First-principles data

FeRu2Al4Si (space group P4/mmm, #123), (001) surface plane | r²SCAN | surface energy 1.66 J/m2
CuBe3AlO5 (space group R3m, #160), temperature: 300, grain: 20 | r2SCAN+U | lattice thermal conductivity along the c axis at 300 K (BTE, r2SCAN+U) 34.11 W/(m·K)
PbSb2Te4 (space group R-3m, #166), (0001) surface plane | r2SCAN+rVV10 | surface energy 0.16 J/m2
bixbyite In2O3 (space group Ia-3) | HSE06 | average volume per atom 13.0 A^3/atom [experiment: volume 12.94 Å³/atom (diffraction)]
WO2F (space group C2/c, #15) | r2SCAN+U | total magnetic moment per atom 0.00 μ_B/atom
ZnPtO2 (space group P42/mmc, #131) | r²SCAN | ρ_calc 9.77 g/cm3 | ΔE vs. competing phases 98 meV atom⁻¹ | E_coh per atom 4.16 eV/atom
Ti2Ni (space group Fd-3m, #227) | r²SCAN (remark: the magnetic order is undecided) | total magnetic moment per atom 0.09 μ_B/atom
Cs6SBr (space group C2/m) | optB86b-vdW | ρ_calc 2.63 g/cm3 | ΔE vs. competing phases 73 meV atom⁻¹ | electronic DOS g(E_F) 0.58 per eV per atom
BeSiS3 (space group P42/mnm, #136), temperature: 300 | Boltzmann equation in r2SCAN+rVV10 | r²SCAN+rVV10 κ_l,avg at T = 300 K 18.7 W/(m·K) | worst-direction phonon thermal conductivity k_ph at 300 K (Boltzmann transport, r2SCAN) 17.41 W/(m·K) | anisotropy factor κ_lat(max)/κ_lat(min) at T = 300 K from the BTE with the r2SCAN meta-GGA 1.22 | mean phonon Γ/ω at 300 K (r2SCAN BTE) 0.51 % | wave-like tunneling fraction of the lattice thermal conductivity at 300 K from the Boltzmann transport equation with r2SCAN 1.25 %
inverse perovskite Ca3TlN, spin-orbit: if heavy | the bands' velocities (r2SCAN, with PBEsol's spin-orbit correction) | r2SCAN plasma frequency 3.01 eV
MgNiO2 (space group R-3m, #166), temperature: 300, grain: 20, mass of: Mg, mass: 58.7 | Boltzmann equation in r2SCAN+U, with Mg's mass set to 58.7 (remark: without scattering by spins) | b-axis κ_L at 300 K (r2SCAN+U, phonon BTE, one element's mass altered) 25.18 W/(m·K) | r²SCAN+U Boltzmann transport lattice thermal conductivity κ_lat along c at 300 K with one element assigned a different mass 26.14 W/(m·K) | average lattice thermal conductivity for a grain size of 20 nm at 300 K (BTE, r2SCAN+U, atomic mass of one element changed) 8.22 W/(m·K)
InGa3O6 (space group R-3, #148), temperature: 300, bands: hse06, carriers: electrons, doping: 19 | phonons at Γ and the response to a field (r2SCAN) | DC dielectric constant specified in the AMSET settings 14.2 | effective phonon energy for polar optical scattering 74 meV
CaCeN2 (space group R-3m) | r²SCAN | average volume per atom 15.7 A^3/atom
MgIn (space group Fd-3m, #227) | r2SCAN, for the best-conducting or the mean polarisation | energy of the first plasmon for the polarisation of highest conductivity or averaged over polarisations 11.35 eV
monoclinic AlNbO4, (001) surface plane | r²SCAN | E_vac − E_VBM 7.15 eV
CdZnSi2As2P2 (space group P1, #1), carriers: holes | a thermal average over PBEsol's bands (fitted to HSE06's, with spin-orbit coupling) | conductivity effective mass of holes from the HSE06 band structure 0.423 mₑ
VO2F (space group Cc) | r²SCAN | ρ_calc 3.49 g/cm3 | ΔE vs. competing phases 52 meV atom⁻¹ | E_coh per atom 5.40 eV/atom
InAlP2 (space group P-4m2, #115), bands: hse06, direction: fastest, kelvin: 300, field: 100, length: 50 | ensemble Monte Carlo (on r2SCAN's valleys corrected by HSE06) | μ_e along the field (Monte Carlo) 640 cm² V⁻¹ s⁻¹
ScHf2ZrC3N (space group R3m), spin-orbit: if heavy | Ziman's formula (on r2SCAN's electron-phonon coupling, with PBEsol's spin-orbit correction) | temperature coefficient of resistivity (TCR) due to electron-phonon scattering at 300 K 0.501 % per K
Y2Sc2Te3Se2S2 (space group P2/m, #10) | r²SCAN | G 18 GPa | Young's modulus E 46 GPa
ScZrGeTe (space group R3m, #160), (10-14) surface plane | r²SCAN | surface energy 0.71 J/m2
KCuTe (space group P63/mmc, #194) | HSE06 with spin-orbit coupling | ΔE_g (smallest vertical gap minus band gap, HSE06 with SOC) 0.00 eV | HSE06 energy gap without minus with spin-orbit interaction 0.18 eV
KZnGa3P4 (space group P3m1, #156) | HSE06 (remark: k-mesh untested) | κ_lat (a axis, 300 K, HSE06 BTE) 9.72 W/(m·K) | b-axis lattice thermal conductivity at 300 K (HSE06, phonon BTE) 9.72 W/(m·K) | c-axis κ_l at T = 300 K obtained by solving the BTE at the HSE06 level 1.43 W/(m·K) | average lattice thermal conductivity without isotope scattering at 300 K from the Boltzmann transport equation using HSE06 7.20 W/(m·K) | largest principal value of the lattice thermal conductivity tensor at 300 K (HSE06, phonon BTE) 9.72 W/(m·K)
MgSnO2F2 (space group Pmmm, #47) | r²SCAN | ρ_calc 5.00 g/cm3 | ΔE vs. competing phases 97 meV atom⁻¹ | E_coh per atom 4.82 eV/atom